{"formula": "CGeTi2 MAX phase", "sg": "P6_3/mmc, No. 194", "xc": "PBE+D3", "effective isotropic shear modulus μ [GPa]": 118, "aggregate Young's modulus [GPa]": 288, "isotropic Poisson's ratio": 0.217, "C11 [GPa]": 310, "C12 [GPa]": 82.2, "C13 [GPa]": 107}
{"formula": "chalcopyrite-type GeP2Zn", "xc": "rev-vdW-DF2", "effective isotropic shear modulus μ [GPa]": 49.2, "aggregate Young's modulus [GPa]": 122, "isotropic Poisson's ratio": 0.236, "C11 [GPa]": 122, "C12 [GPa]": 53.5, "C13 [GPa]": 54.8}
{"formula": "B2 CoTi", "sg": "Pm-3m, No. 221", "xc": "r2SCANh", "effective isotropic shear modulus μ [GPa]": 106, "aggregate Young's modulus [GPa]": 259, "isotropic Poisson's ratio": 0.223, "C11 [GPa]": 286, "C12 [GPa]": 91.1, "C13 [GPa]": 91.1, "experimental value": "shear modulus 54 GPa, Young's modulus 143 GPa, C11 203 GPa (rectangular parallelepiped resonance), C12 129 GPa (rectangular parallelepiped resonance)"}
{"formula": "cubic SrF2", "sg": "Fm-3m", "xc": "BEEF-vdW", "effective isotropic shear modulus μ [GPa]": 29.8, "aggregate Young's modulus [GPa]": 76.2, "isotropic Poisson's ratio": 0.280, "C11 [GPa]": 108, "C12 [GPa]": 32.4, "C13 [GPa]": 32.4, "experimental value": "shear modulus 35 GPa (298 K, ultrasonic pulse superposition), Young's modulus 88 GPa (298 K), Poisson's ratio 0.29, C11 123.5 GPa (fluorite, single crystal, 300 K, ultrasonic), C12 42.98 GPa (300 K, ultrasonic pulse-echo)"}
{"formula": "cubic CaF2", "xc": "rVV10", "effective isotropic shear modulus μ [GPa]": 40.8, "aggregate Young's modulus [GPa]": 106, "isotropic Poisson's ratio": 0.297, "C11 [GPa]": 164, "C12 [GPa]": 48.2, "C13 [GPa]": 48.2, "experimental value": "shear modulus 42.58 GPa (fluorite, 298 K, Hill average of single-crystal constants, pulse ultrasonic), Young's modulus 110 GPa (295.5 K, Hill average of single-crystal constants), Poisson's ratio 0.283 (polycrystal, 298 K, Hill average computed from single-crystal elastic constants), C11 163.8 GPa (fluorite, single crystal, bending and torsion), C12 43.98 GPa (single crystal, 298 K)"}
{"formula": "antigorite m = 17 (H62Mg48O147Si34)", "xc": "revPBE", "effective isotropic shear modulus μ [GPa]": 32.4, "aggregate Young's modulus [GPa]": 79.5, "isotropic Poisson's ratio": 0.228, "C11 [GPa]": 42.0, "C12 [GPa]": 6.6, "C13 [GPa]": 9.2}
{"formula": "beta-Ga2O3", "sg": "C2/m, No. 12", "xc": "HSE06+D3", "effective isotropic shear modulus μ [GPa]": 81.6, "aggregate Young's modulus [GPa]": 214, "isotropic Poisson's ratio": 0.310, "C11 [GPa]": 249, "C12 [GPa]": 128, "C13 [GPa]": 144, "experimental value": "shear modulus 88 GPa (β, Voigt average from measured single-crystal stiffnesses), Young's modulus 228 GPa (β, 298 K, Voigt average of measured single-crystal stiffnesses), Poisson's ratio 0.295 (β, Voigt average from measured single-crystal stiffnesses)"}
{"formula": "fcc Ni", "xc": "GGA-PBEsol", "effective isotropic shear modulus μ [GPa]": 109, "aggregate Young's modulus [GPa]": 283, "isotropic Poisson's ratio": 0.296, "C11 [GPa]": 321, "C12 [GPa]": 186, "C13 [GPa]": 186, "experimental value": "shear modulus 77 GPa, Young's modulus 210 GPa (298 K), Poisson's ratio 0.31 (polycrystal, 295 K), C11 246.5 GPa (single crystal, 293 K, adiabatic), C12 150 GPa (10 MHz pulse-echo)"}
{"formula": "AsSe3Tl3", "sg": "R3m, No. 160", "xc": "PBE0", "effective isotropic shear modulus μ [GPa]": 4.10, "aggregate Young's modulus [GPa]": 11.2, "isotropic Poisson's ratio": 0.369, "C11 [GPa]": 20.2, "C12 [GPa]": 11.2, "C13 [GPa]": 11.8, "experimental value": "C11 33.9 GPa (acoustic velocity)"}
{"formula": "Eu3Fe5O12", "sg": "Ia-3d, No. 230", "xc": "B3LYP", "effective isotropic shear modulus μ [GPa]": 74.7, "aggregate Young's modulus [GPa]": 192, "isotropic Poisson's ratio": 0.286, "C11 [GPa]": 252, "C12 [GPa]": 98.6, "C13 [GPa]": 98.6, "experimental value": "shear modulus 74.5 GPa (garnet, 298 K, Hill average of single-crystal stiffnesses), Young's modulus 192.6 GPa (garnet, 298 K, Hill average of single-crystal stiffnesses), Poisson's ratio 0.293 (garnet, 298 K, Hill average of single-crystal stiffnesses), C11 251 GPa (garnet, single crystal, 300 K), C12 107 GPa (garnet, single crystal, 300 K)"}
{"formula": "ceria (CeO2)", "sg": "Fm-3m, No. 225", "xc": "BEEF-vdW", "effective isotropic shear modulus μ [GPa]": 63.0, "aggregate Young's modulus [GPa]": 167, "isotropic Poisson's ratio": 0.326, "C11 [GPa]": 309, "C12 [GPa]": 86.2, "C13 [GPa]": 86.2, "experimental value": "shear modulus 82.7 GPa (cubic fluorite, ceramic, ultrasonic shear sound speed and XRD density), Young's modulus 249 GPa (fluorite, polycrystal, 298 K), Poisson's ratio 0.3 (fluorite, 298 K), C11 403 GPa (Brillouin scattering), C12 105 GPa (Brillouin scattering)"}
{"formula": "MgAl2O4 spinel", "sg": "Fd-3m", "xc": "r2SCAN0", "effective isotropic shear modulus μ [GPa]": 113, "aggregate Young's modulus [GPa]": 287, "isotropic Poisson's ratio": 0.276, "C11 [GPa]": 301, "C12 [GPa]": 170, "C13 [GPa]": 170, "experimental value": "shear modulus 110 GPa (spinel, 298 K), Young's modulus 238 GPa (ceramic), Poisson's ratio 0.26 (spinel, polycrystal), C11 279 GPa (cubic, single crystal), C12 154 GPa (spinel, single crystal, 298 K, adiabatic)"}
{"formula": "O12P3RbTi2", "sg": "R-3c, No. 167", "xc": "BEEF-vdW", "effective isotropic shear modulus μ [GPa]": 57.0, "aggregate Young's modulus [GPa]": 146, "isotropic Poisson's ratio": 0.283, "C11 [GPa]": 161, "C12 [GPa]": 64.2, "C13 [GPa]": 93.0}
{"formula": "half-Heusler HfNiSn", "sg": "F-43m", "xc": "HSE06 hybrid DFT", "effective isotropic shear modulus μ [GPa]": 87.4, "aggregate Young's modulus [GPa]": 217, "isotropic Poisson's ratio": 0.239, "C11 [GPa]": 264, "C12 [GPa]": 75.5, "C13 [GPa]": 75.5, "experimental value": "shear modulus 65.9 GPa (half-Heusler, isotropic polycrystal, printed as c44, RUS), Young's modulus 161.1 GPa (half-Heusler, polycrystal, RUS), Poisson's ratio 0.223 (half-Heusler, polycrystal, hot-pressed)"}
{"formula": "CuSe3Br", "sg": "Pmna", "xc": "revTPSS", "effective isotropic shear modulus μ [GPa]": 9.99, "aggregate Young's modulus [GPa]": 24.8, "isotropic Poisson's ratio": 0.244, "C11 [GPa]": 66.3, "C12 [GPa]": 7.7, "C13 [GPa]": 18.6}
{"formula": "marcasite-type FeSe2", "xc": "DFT-LDA", "effective isotropic shear modulus μ [GPa]": 109, "aggregate Young's modulus [GPa]": 264, "isotropic Poisson's ratio": 0.205, "C11 [GPa]": 257, "C12 [GPa]": 60.1, "C13 [GPa]": 109}
{"formula": "YbTe", "sg": "Fm-3m", "xc": "vdW-DF2", "effective isotropic shear modulus μ [GPa]": 24.5, "aggregate Young's modulus [GPa]": 59.6, "isotropic Poisson's ratio": 0.214, "C11 [GPa]": 83.0, "C12 [GPa]": 10.7, "C13 [GPa]": 10.7}
{"formula": "K2Zn(CN)4", "sg": "Fd-3m", "xc": "MS2", "effective isotropic shear modulus μ [GPa]": 4.46, "aggregate Young's modulus [GPa]": 12.4, "isotropic Poisson's ratio": 0.388, "C11 [GPa]": 26.0, "C12 [GPa]": 14.6, "C13 [GPa]": 14.6}
{"formula": "Mn2O4Si olivine", "xc": "AM05", "effective isotropic shear modulus μ [GPa]": 41.8, "aggregate Young's modulus [GPa]": 112, "isotropic Poisson's ratio": 0.344, "C11 [GPa]": 150, "C12 [GPa]": 86.5, "C13 [GPa]": 80.9, "experimental value": "shear modulus 54.6 GPa (ultrasonic resonance), Poisson's ratio 0.315 (300 K, isotropic aggregate average, from elastic constants)"}
{"formula": "alpha-AlBO4Pb", "xc": "optB86b-vdW", "effective isotropic shear modulus μ [GPa]": 50.3, "aggregate Young's modulus [GPa]": 126, "isotropic Poisson's ratio": 0.255, "C11 [GPa]": 87.4, "C12 [GPa]": 36.3, "C13 [GPa]": 88.4}
{"formula": "Re2C", "sg": "P63/mmc", "xc": "optB88-vdW", "effective isotropic shear modulus μ [GPa]": 258, "aggregate Young's modulus [GPa]": 635, "isotropic Poisson's ratio": 0.233, "C11 [GPa]": 707, "C12 [GPa]": 221, "C13 [GPa]": 203}
{"formula": "cyanospinel C4CdK2N4", "xc": "r2SCAN+rVV10", "effective isotropic shear modulus μ [GPa]": 2.33, "aggregate Young's modulus [GPa]": 6.71, "isotropic Poisson's ratio": 0.439, "C11 [GPa]": 22.8, "C12 [GPa]": 16.2, "C13 [GPa]": 16.2}
{"formula": "β-GaLiO2", "xc": "r2SCAN0", "effective isotropic shear modulus μ [GPa]": 53.8, "aggregate Young's modulus [GPa]": 137, "isotropic Poisson's ratio": 0.272, "C11 [GPa]": 193, "C12 [GPa]": 76.2, "C13 [GPa]": 59.8}
{"formula": "V", "sg": "Im-3m, No. 229", "xc": "vdW-DF2", "effective isotropic shear modulus μ [GPa]": 21.3, "aggregate Young's modulus [GPa]": 61.2, "isotropic Poisson's ratio": 0.439, "C11 [GPa]": 235, "C12 [GPa]": 134, "C13 [GPa]": 134, "experimental value": "shear modulus 46.9 GPa (293 K), Young's modulus 134 GPa, Poisson's ratio 0.365 (isotropic), C11 228 GPa (cubic, single crystal, 293 K), C12 119 GPa (single crystal, 300 K)"}
{"formula": "YAP (AlO3Y)", "xc": "vdW-DF3-opt2", "effective isotropic shear modulus μ [GPa]": 118, "aggregate Young's modulus [GPa]": 297, "isotropic Poisson's ratio": 0.254, "C11 [GPa]": 304, "C12 [GPa]": 129, "C13 [GPa]": 135}
{"formula": "CaMgO4Si olivine", "xc": "PBE+D3", "effective isotropic shear modulus μ [GPa]": 56.0, "aggregate Young's modulus [GPa]": 143, "isotropic Poisson's ratio": 0.275, "C11 [GPa]": 148, "C12 [GPa]": 76.8, "C13 [GPa]": 59.2, "experimental value": "shear modulus 55.2 GPa (monticellite (olivine), single crystal, 298 K, isotropic average)"}
{"formula": "parascandolaite (F3KMg)", "xc": "revPBE", "effective isotropic shear modulus μ [GPa]": 38.2, "aggregate Young's modulus [GPa]": 93.9, "isotropic Poisson's ratio": 0.229, "C11 [GPa]": 103, "C12 [GPa]": 35.1, "C13 [GPa]": 35.1, "experimental value": "shear modulus 48.8 GPa, Poisson's ratio 0.233 (cubic perovskite, 293 K, Hill average of single-crystal elastic constants, ultrasonic pulse), C11 138.5 GPa (298 K, ultrasonic pulse superposition), C12 44.1 GPa (298 K, ultrasonic pulse superposition)"}
{"formula": "inverse spinel Fe2MgO4", "sg": "Imma, No. 74", "xc": "DFT-LDA", "effective isotropic shear modulus μ [GPa]": 72.9, "aggregate Young's modulus [GPa]": 192, "isotropic Poisson's ratio": 0.317, "experimental value": "Fe2MgO4 (alloy, Fd-3m): shear modulus 80.1 GPa (ultrasonics at 300 MPa)"}
{"formula": "NiO", "sg": "Fm-3m, No. 225", "xc": "BLYP", "effective isotropic shear modulus μ [GPa]": 73.7, "aggregate Young's modulus [GPa]": 194, "isotropic Poisson's ratio": 0.315, "C11 [GPa]": 290, "C12 [GPa]": 116, "C13 [GPa]": 116, "experimental value": "shear modulus 84 GPa (298 K, fully dense), Young's modulus 231.9 GPa (single crystal, 298 K), Poisson's ratio 0.28 (single crystal, 298 K), C11 270 GPa, C12 125 GPa (NaCl-type, 296 K)"}
{"formula": "Be", "sg": "P63/mmc", "xc": "r2SCAN0", "effective isotropic shear modulus μ [GPa]": 167, "aggregate Young's modulus [GPa]": 347, "isotropic Poisson's ratio": 0.0383, "C11 [GPa]": 318, "C12 [GPa]": 40.8, "C13 [GPa]": -1.4, "experimental value": "shear modulus 138 GPa (polycrystal, 298 K), Young's modulus 310 GPa (hcp), Poisson's ratio 0.08 (I-70A commercial grade), C11 292.3 GPa (single crystal, 298 K, adiabatic), C12 27 GPa (hexagonal, single crystal, 298 K, adiabatic), C13 14 GPa (single crystal, 298 K, adiabatic)"}
{"formula": "chalcopyrite CdP2Si", "xc": "revPBE", "effective isotropic shear modulus μ [GPa]": 38.5, "aggregate Young's modulus [GPa]": 97.7, "isotropic Poisson's ratio": 0.268, "C11 [GPa]": 110, "C12 [GPa]": 48.2, "C13 [GPa]": 55.2}
{"formula": "tetragonal TlInSe2", "sg": "I4/mcm", "xc": "rev-vdW-DF2", "effective isotropic shear modulus μ [GPa]": 14.5, "aggregate Young's modulus [GPa]": 37.1, "isotropic Poisson's ratio": 0.283, "C11 [GPa]": 44.2, "C12 [GPa]": 17.4, "C13 [GPa]": 16.1, "experimental value": "C11 42.11 GPa (single crystal, ultrasonic pulse-echo overlap), C12 12.59 GPa (single crystal, ultrasonic pulse-echo overlap), C13 8.93 GPa (single crystal, ultrasonic pulse-echo overlap)"}